According to GGA-PBEsol, SbAs2P [#6] has an electronic density of states near the Fermi level (within about 0.4 eV) of 0.212 states/eV per atom and an energy relative to the composition-weighted average of AsP and SbAs in their R3m forms of 67.94 meV/atom.

At the DFT-LDA level, CdInGaSe4 [#82] shows an electron effective mass m* of 0.10 m_e.

According to GGA-PBEsol, the (11-20) facet of GeSi3 [#160] (3.9 Å thick hydrogen-passivated film) has a z_max − z_min of the non-H nuclei in the slab of 1.949 Å and a shortest distance between non-H atoms of 2.340 Å.

At the r2SCAN meta-GGA level, the (110) facet of chalcopyrite cadmium germanium arsenide (film thickness 16.8 Å) shows a calculated lowest direct bandgap of 0.828 eV. Experiment gives bulk CdGeAs2 (chalcopyrite, I-42d) a band gap of 0.53 eV (298 K).

According to TPSS, IrAl [#156] (at a (0001) biaxial strain of -3%) has an electronic density of states near the Fermi level (within about 0.4 eV) of 0.535 states/eV per atom.

At the GGA-PBEsol level, a neutral B-on-C antisite defect in LaB4C2 [#123] (28-atom supercell, elemental reference states) (remark: doubtful: it includes the strain energy of another functional's geometry) shows a formation energy E_f of -2.2 eV.

At the r2SCAN meta-GGA level, a neutral single vacancy in trigonal tellurium (27-atom supercell, elemental reference states) (remark: doubtful: it includes the strain energy of another functional's geometry) shows a formation energy E_f of 0.4 eV. In the lab, Te (P3121) shows a vacancy formation energy of 0.8 eV (single crystal, approximate, from quenched-in acceptor concentration attributed to vacancies, quenching).

According to PET-OMAD-S (machine-learned potential), a Zr-for-Hf substitution (site 2 of 3) in HfTiN2 [#156] (site fraction 1/12) has a substitutional energy of 0.0 eV.

At the GGA-PBE level, BaPd2SbBi [#25] (remark: without LO-TO splitting) shows a highest optical phonon frequency at Γ of 154 1/cm.

According to r2SCAN+rVV10, SnBiSbTe4 [#12] has a formation energy from the elements of -0.2 eV atom⁻¹.

At the GGA-PBE level, the (010) facet of VCoSi [#62] (film thickness 5.3 Å) shows a surface energy γ of 2.9 J m⁻².

According to r2SCAN meta-GGA, the (110) facet of beta-lutetium pyrosilicate (film thickness 5.3 Å) (remark: doubtful: it includes the strain energy of another functional's geometry) has a surface energy γ of 1.3 J m⁻².

At the GFN1-xTB (tight binding) level, a neutral Si vacancy (site 1 of 7) in Si7C [C2/m] (32-atom cell) shows an electronic density of states near the Fermi level (within about 0.4 eV) of 0.251 states/eV per atom.

At the r2SCAN meta-GGA level, ReFe3 [#194] shows a volume per atom of 11 Å³/atom.

According to DFT-LDA, a neutral I interstitial in γ-cuprous iodide [#216] (32-atom simulation cell, I-rich chemical potentials) has a formation energy E_f of 2.1 eV.

According to GGA-PBEsol, Na2Cd3SeS3 [#160] has an electron effective mass m* of 0.15 m_e.

At the r2SCAN meta-GGA level, the (010) facet of WTiIr2O8 [#71] (film thickness 9.7 Å) shows a surface energy γ of 1.8 J m⁻².

At the HSE06@PBE level, the (11-20) surface of Zr2Pt2GeSi [R3m] (8.7 Å film) (remark: doubtful: the step to a band edge, which was taken from another method's bands, may not hold here) shows a calculated lowest direct bandgap of 0.301 eV.

At the DFT-LDA level, MgAg [#166] shows a volume per atom of 17 Å³/atom. In the lab, MgAg (Pm-3m) shows a volume of 17.64 Å³/atom (diffraction).

According to optB88-vdW, the (11-20) facet of Si2CGe [#186] (film thickness 5.1 Å) has a surface energy γ of 0.8 J m⁻².

According to GGA-PBE, SrCaScVO6 [#82] (remark: doubtful: the cell and its end members may not have kept one structure) has an energy relative to the composition-weighted average of Sr2ScVO6 and Ca2ScVO6 in their I4/m forms of 4.034 meV/atom.

According to HSE06 hybrid DFT, SnSi3O8 [#47] has a calculated electronic band gap of 5.0 eV.

At the PBEsol0 level, a sheet of HfTiGe2Te8 shows an electron affinity χ of 3.7 eV.

At the GGA-PBEsol level, a neutral Ti vacancy defect in ZrTiC2 [#166] (28-atom supercell, elemental reference states) shows a formation energy E_f of 9.3 eV.